- CuInSe₂ in No. 166, biaxial ε_∥ = +3%, (0001) plane: DFT (r2SCAN) average volume per atom 20.9 Å^3/atom [lab value: unstrained CuInSe2 (I-42d): volume = 24.29 Å³/atom (diffraction)]
- PdNi3GeSi3 in R3: vdW-DF-cx electronic density of states near the Fermi level (within about 0.2 eV) 0.368 states/eV per atom
- Co₇Sn in No. 225: DFT-PBEsol average volume per atom 11.4 Å^3/atom
- C3Br3N3 in C2/c: rVV10 density 3.182 g/cm³, mean distance to the closest neighbouring atom 1.526 Å, unit-cell edge length a 13.07 Å, b lattice parameter 7.515 Å, lattice constant c 7.737 Å, β (conventional cell) 119.2 deg [lab value: C3Br3N3 (Pmmn): density = 2.015 g/cm³ (293 K)]